Task: estimate the linear response in r²SCAN result for Dy$_2$PdGa$_3$ (Cm).
Answer: electron-phonon coupling λ 0.43

Q: What does r2SCAN give for YCu$_4$P$_2$ (R-3m)?
A: The shear modulus is 46 GPa and the Young's modulus is 123 GPa.

Measurements on CdAs2 (I4122) find a band gap of 1.0 eV (tetragonal).
Task: estimate the r2SCAN result for CdAs$_2$ (I4$_1$22).
Answer: computed band gap 0.62 eV

Q: What does r²SCAN+rVV10 give for Cs$_2$Te$_3$ (Cmc2$_1$)?
A: The static permittivity is 10.4.

Q: What does r2SCAN give for Mn3Ru (P4/mmm)?
A: The largest atomic moment is 3.69 μB, the magnetisation is 0.86 T, the size of the spin polarisation at Fermi level is 39 % and the lead of parallel spins over the best other order is -369 meV per magnetic atom.

Q: What does AMSET without the carriers' screening of phonons (r²SCAN's bands fitted to HSE06's, with spin-orbit coupling) give for ordered Mg$_{0.8}$Cd$_{0.2}$Se (I-4) (temperature: 600, bands: hse06, carriers: electrons, doping: 19)?
A: The Seebeck coefficient with 10¹⁹ electrons per cm³ at 600 K by AMSET is -194 μV/K, the peak power factor with electrons at 600 K by AMSET is 3.1 μW/(cm K²), the peak power factor with electrons at 600 K by AMSET along the best axis is 3.1 μW/(cm K²), the ratio of the best axis's peak power factor with electrons at 600 K by AMSET to the worst axis's at that doping is 1.0 and the peak figure of merit with electrons at 600 K for an assumed lattice is 0.16.

Q: What does HSE06 give for Ni$_3$(PO$_4$)(P$_2$O$_7$) (P2$_1$/c) (remark: the magnetic order is undecided)?
A: The net moment is 0.00 μB per atom.

Q: What does strained cells' stresses (r²SCAN) give for PbLa$_2$S$_4$ (I-42d)?
A: The longitudinal modulus, as AMSET was given it is 108 GPa.

Task: estimate the HSE06 result for ZnIn$_3$AsSe$_4$ (P1).
Answer: energy of formation -0.64 eV per atom

Q: What does r²SCAN+U give for SrCu(PO$_4$)F (P2$_1$2$_1$2$_1$) (remark: without scattering by spins)?
A: The lattice thermal conductivity along a at 300 K by the Boltzmann equation in r2SCAN+U is 0.97 W/(m K), the lattice thermal conductivity along b at 300 K by the Boltzmann equation in r2SCAN+U is 1.39 W/(m K), the lattice thermal conductivity along c at 300 K by the Boltzmann equation in r2SCAN+U is 1.18 W/(m K), the lattice thermal conductivity in its best direction at 300 K by the Boltzmann equation in r2SCAN+U is 1.39 W/(m K) and the mean lattice thermal conductivity with one isotope of each element at 300 K by the Boltzmann equation in r2SCAN+U is 1.18 W/(m K).

Task: estimate the Meep, on r²SCAN+rVV10 result for NaRhBi (Pnma).
Answer: wire-grid extinction ratio at 193 nm 16.7 dB and wire-grid transmittance at 193 nm 26 %

In the lab, CdO (Fm-3m) shows a volume of 12.94 Å³/atom (diffraction).
Task: estimate the HSE06 result for wurtzite CdO.
Answer: volume 16.3 Å³ per atom

Q: What does r2SCAN give for LaIrO$_3$ (Pnma)?
A: The density is 9.89 g/cm³, the energy above competing phases is 75 meV/atom and the cohesive energy is 6.15 eV/atom.

Task: estimate the HSE06 result for Ag3Nb7O19 (P63/m).
Answer: computed least direct gap 2.79 eV and computed band gap with spin-orbit coupling 2.41 eV

Q: What does the Boltzmann equation for a metal (on r²SCAN's electron-phonon coupling, with PBEsol's spin-orbit correction) give for YHf$_2$N$_3$ (P-3m1)?
A: The mean free path of electrons at 300 K in r2SCAN, with any correction for spin-orbit coupling is 6.9 nm, the phonon-limited resistivity at 300 K is 15.62 μΩ cm, the resistivity at 300 K of a square wire 8 nm wide in r2SCAN, with any correction for spin-orbit coupling is 28.5 μΩ cm, the Drude lifetime of the electrons at 300 K in r2SCAN, with any correction for spin-orbit coupling is 6.8 fs, the ratio of the highest to the lowest resistivity by direction in r2SCAN, with any correction for spin-orbit coupling is 1.05 and the phonon-limited resistivity at 300 K along the best direction in r2SCAN, with any correction for spin-orbit coupling is 15.11 μΩ cm.

Q: What does r2SCAN give for Ti3NbN4 (Pm-3m)?
A: The net moment is 0.00 μB per atom.

Task: estimate the DD-r²SCANH with spin-orbit coupling result for Ga$_2$Sn$_2$S$_5$ (Pna2$_1$).
Answer: excess of the least direct gap over the band gap by DD-r2SCANH 0.09 eV

Q: What does r2SCAN give for Zr$_5$Si$_3$N (P6$_3$/mcm) (wavelength: 920, thickness: 10)?
A: The mean absorption of a small sphere in water from 400 to 700 nm is 11.6 μm² per μm³, the mean absorption of a small sphere in water from 700 to 1350 nm is 5.5 μm² per μm³ and the mean ε2 of the transitions between bands from 800 to 2500 nm is 26.0.

Q: What does r²SCAN+rVV10 give for LiZnGaSe3 (Cm)?
A: The volume is 22.7 Å³ per atom.

Q: What does r²SCAN+rVV10 give for clinopyroxene MgGeO$_3$?
A: The shear modulus is 75 GPa and the Young's modulus is 190 GPa.

Task: estimate the HSEsol result for In$_2$ZrSe$_3$ (P2$_1$/m).
Answer: volume 26.7 Å³ per atom

In experiments on Ag2Mo3Te3O16 (C2), the band gap is 2.85 eV.
Task: estimate the HSE06 result for Ag$_2$Mo$_3$Te$_3$O$_{16}$ (C2).
Answer: computed least direct gap 3.40 eV

Task: estimate the r2SCAN result for L10-ordered MnGa.
Answer: ratio of the second-greatest to the greatest of the three principal plasma energies 0.70, share of sunlight that a flat surface absorbs 45 %, transmittance of daylight through a film 10 nm thick 27 %, plasmonic quality −ε1/ε2 at 300 nm 0.43, reflectance at 300 nm 59 % and contrast of the reflectance between polarisations at 300 nm 6 points

Task: estimate the r2SCAN result for spinel ZnIn2O4 (Fd-3m).
Answer: density 6.70 g/cm³, energy above competing phases 32 meV/atom and cohesive energy 4.25 eV/atom